Simulation summary

Crystal, Space group, System, Method, Remark, Result, experiment
TiV₂Mo intermetallic, No. 225, -, HSE06, -, calculated VBM–CBM gap 0.00 eV, -
tin (Sn), No. 12, -, SCAN+rVV10, -, mean density of states in a window of roughly ±0.2 eV centred on EF 0.082 states/eV per atom, -
Na₂SrCaMg₂Si₂N₆, No. 5, -, DD-r2SCANH, -, calculated VBM–CBM gap 4.46 eV, -
AgBi3As2Te2, P-4m2, -, optPBE-vdW, -, ΔEf 0.10 eV per atom, -
LaFe intermetallic, No. 63, in the LaPd lattice, PBEsol, -, mean density of states in a window of roughly ±0.2 eV centred on EF 1.410 states/eV per atom; average band velocity magnitude at EF 2.102 10⁵ m/s; spin polarization near the Fermi level -46.14 %; max. atomic spin moment ms 1.859 μB, -
FeCo4Ni8, C2/m, -, PBEsol, -, ΔEf -0.01 eV per atom, -
CeIrGa3, I4mm, -, r2SCAN, -, mean density of states in a window of roughly ±0.2 eV centred on EF 0.967 states/eV per atom, -
Ti2Pd3NiGe3, Amm2, -, LAK, doubtful: it includes the strain energy of another functional's geometry, ΔEf -0.37 eV per atom, -
V₅Ir₄Pd intermetallic, No. 123, in the Nb₅Ir₄Pd lattice, r2SCAN, -, mean density of states in a window of roughly ±0.2 eV centred on EF 1.232 states/eV per atom, -
Ba₂MnTeO₆, No. 139, -, HSE06, not the ground state, calculated VBM–CBM gap 1.97 eV, -
CdSnMg2O4, Pmm2, -, HSE06, -, strong-absorption onset (α = 10 μm⁻¹) 2.095 eV; reflectance R at λ = 589 nm 23.38 %; 589 nm refractive index 2.772; 589 nm extinction coefficient 0.492; 193 nm refractive index 1.843; 193 nm extinction coefficient 0.741, -
hexagonal lanthanum oxide, No. 164, "[112̄0], [11̄00] shear strain component = +1.8%", r2SCANh, -, calculated VBM–CBM gap 5.06 eV, unstrained La2O3 (P-3m1): band gap 5.4 eV
CdAl2GeO6, P-3m1, on the lattice of ZnAl2GeO6, r2SCAN+D3(BJ), -, reflectance R at λ = 589 nm 9.040 %; 589 nm refractive index 1.859; 589 nm extinction coefficient 0.030; 193 nm refractive index 2.081; 193 nm extinction coefficient 0.400, -
MnNi₅ intermetallic, No. 44, -, HSE06, not the ground state, calculated VBM–CBM gap 0.00 eV, -
D019 Fe3Ge, P63/mmc, spins up-down-up-down, r2SCAN, -, net magnetization 0.00 Bohr magnetons per atom, "Fe3Ge (hexagonal D0_19 (ε), P63/mmc): saturation moment per atom 1.65 μB (0 K)"
alpha-MgH2, P42/mnm, -, MACE-MPA-0 (machine-learned potential), -, volume per atom 10.1 Å^3/atom, volume 10.27 Å³/atom (diffraction)
Co3Cu, P-6m2, -, r2SCAN, -, mean density of states in a window of roughly ±0.2 eV centred on EF 0.857 states/eV per atom; average band velocity magnitude at EF 3.062 10⁵ m/s; spin polarization near the Fermi level -68.36 %; max. atomic spin moment ms 1.883 μB, -
FePdCu₂ intermetallic, No. 119, parallel (FM) spin order, HISS, -, mean density of states in a window of roughly ±0.4 eV centred on EF 0.254 states/eV per atom; spin polarization near the Fermi level -21.34 %; max. atomic spin moment ms 3.504 μB, -
C₆H₈N₁₀O₁₀, No. 2, external pressure of 3 GPa, HSE06+D3, -, volume per atom 9.0 Å^3/atom, "C6H8N10O10 (P-1) at ambient pressure: volume 10.11 Å³/atom (173 K, diffraction)"
IrCuAl₂ intermetallic, No. 67, under uniaxial strain of -1.6% in the [010] direction, HSEsol, -, volume per atom 12.9 Å^3/atom, -
Ti₂Al intermetallic, No. 63, -, PBEsol, -, ΔEf -0.31 eV per atom, -
Co₅PtPdNi₃ intermetallic, No. 38, -, PBEsol, -, ΔEf 0.01 eV per atom, -
PtAuBi2, P-3m1, -, PET-OMat-S (machine-learned potential), -, bulk modulus K 80 GPa, -
Ni₃Fe intermetallic, No. 139, -, r2SCAN, -, "longitudinal wave speed cL in a polycrystal 6.176 km/s; speed of sound (shear waves, polycrystal) 3.315 km/s; Debye temperature ΘD from the average sound velocity 497.9 K", "Ni3Fe (phase not stated): Debye temperature 400 K (calorimetric, approximate value, specific heat)"